GaB2N2P [I-4m2, #119] (-1% biaxial strain in the (110) plane) was studied in SevenNet-0 (machine-learned potential) (remark: doubtful: it relaxed to a cell whose proportions differ from the given one's by over 8%), where its volume equals 9 Å³ per atom.
Within HSE06, Al2InY4N7 [R3m, #160] (on the lattice of Sc4InAl2N7) is found to have a calculated band gap of 1.5 eV.
Within HSE03, ZrCo2Ge2 [I4/mmm, #139] (+1.6% biaxial strain in the (110) plane) is found to have a density of states within about 0.2 eV of the Fermi level of 0.368 states/eV per atom, an energy relative to the unstrained cell of 8.480 meV/atom and a mean in-plane stress, positive in tension of 5.710 GPa.
CuPdLa2 [Amm2, #38] was studied in HSE06, where its density of states within about 0.2 eV of the Fermi level equals 0.755 states/eV per atom, its mean Fermi velocity equals 3.749 10⁵ m/s, its shear modulus (Hill average) equals 12.88 GPa, its Young's modulus (Hill average) equals 35.82 GPa, its Poisson's ratio (Hill average) equals 0.390 and its longitudinal speed of sound in a polycrystal equals 3.157 km/s.
Within r2SCAN, MgCu2-type Al2Ca is found to have a resistivity at 300 K of 10 μΩ cm.
MgHg4Se5 [I-4m2] was studied in PET-MAD-S 1.6 (machine-learned potential), where its shear modulus (Hill average) equals 13.18 GPa, its Young's modulus (Hill average) equals 36.11 GPa, its elastic constant C11 equals 68.76 GPa, its elastic constant C12 equals 28.80 GPa, its elastic constant C13 equals 41.82 GPa and its elastic constant C33 equals 53.94 GPa.
ordered Ba1.5Sr0.5TeBr2 [Pm, #6] was studied in GLLB-SC, where its calculated band gap equals 5.0 eV.
Within PBEsol, Ba2Mg2Te3Se [Pm] is found to have a volume of 31 Å³ per atom.
Within r2SCAN, CuZr2H2 [I4/mmm, #139] is found to have a lowest optical phonon at the zone centre (negative if imaginary) of 126.9 cm⁻¹.
Within rVV10, Pt3SnTe8 [C2/m, #12] is found to have a formation energy of -0.3 eV per atom.
Within HSE06, ordered Zr0.5Ti0.5Si [P21/m, #11] is found to have a formation energy of -0.9 eV per atom.
GeGaSbS [P3m1, #156] was studied in r2SCAN+D3(BJ), where its lattice constant a equals 3.880 Å, its lattice constant c equals 7.907 Å, its density equals 4.770 g/cm³, its mean distance to the nearest neighbour equals 2.458 Å and its mean distance from S to its 3 nearest neighbours equals 2.415 Å.
Within r2SCAN+D3(BJ), HfLaNaO4 [P4/nmm, #129] is found to have a calculated smallest direct gap of 3.861 eV.
CuCaTeF [P4/nmm, #129] (+1.5% biaxial strain in the (001) plane, other dimensions held) was studied in PBEsol+SOC, where its energy relative to the unstrained cell equals 3.806 meV/atom and its mean in-plane stress, positive in tension equals 2.151 GPa.
BiPbAu [F-43m, #216] was studied in r2SCAN, where its density equals 11.85 g/cm³, its mean distance to the nearest neighbour equals 3.033 Å, its lattice constant a equals 7.006 Å and its mean distance from the Pb site to its 4 nearest neighbours equals 3.033 Å.
Within HSE06, Sn6AuNi5 [R-3, #148] (at 12 GPa) is found to have a calculated band gap of 0.0 eV.
Within RPA@r2SCAN, LiTaO2 [P63/mmc] is found to have a formation energy of -2.6 eV per atom.
Within HSE06, Rb3BrI2 [P-3m1, #164] is found to have a formation energy of -1.8 eV per atom.
2H-WSe2 (+1.5% biaxial strain in the (0001) plane) was studied in r2SCAN+rVV10, where its volume equals 21 Å³ per atom. Experimentally, unstrained WSe2 (P63/mmc) has a volume of 20.26 Å³/atom (diffraction).
Within r2SCAN, Zr2MgN [R-3m, #166] is found to have a lattice constant a of 3.290 Å, a lattice constant c of 23.09 Å, a density of 5.080 g/cm³ and a mean distance to the nearest neighbour of 2.505 Å.
ordered SnS0.4Se0.6 [I4/mmm, #139] was studied in PBEsol, where its lowest optical phonon at the zone centre (negative if imaginary) equals -27.96 cm⁻¹.
Within r2SCAN, LiTaPtZn [F-43m] is found to have a formation energy of -0.5 eV per atom.
Within r2SCAN+rVV10, CrSnInF6 [P3, #143] (remark: doubtful) is found to have a calculated band gap of 2.6 eV.
cinnabar-type HgO was studied in M08-SO, where its calculated band gap equals 5.3 eV. When HgO (montroydite, Pnma) is measured, the band gap is 1.9 eV.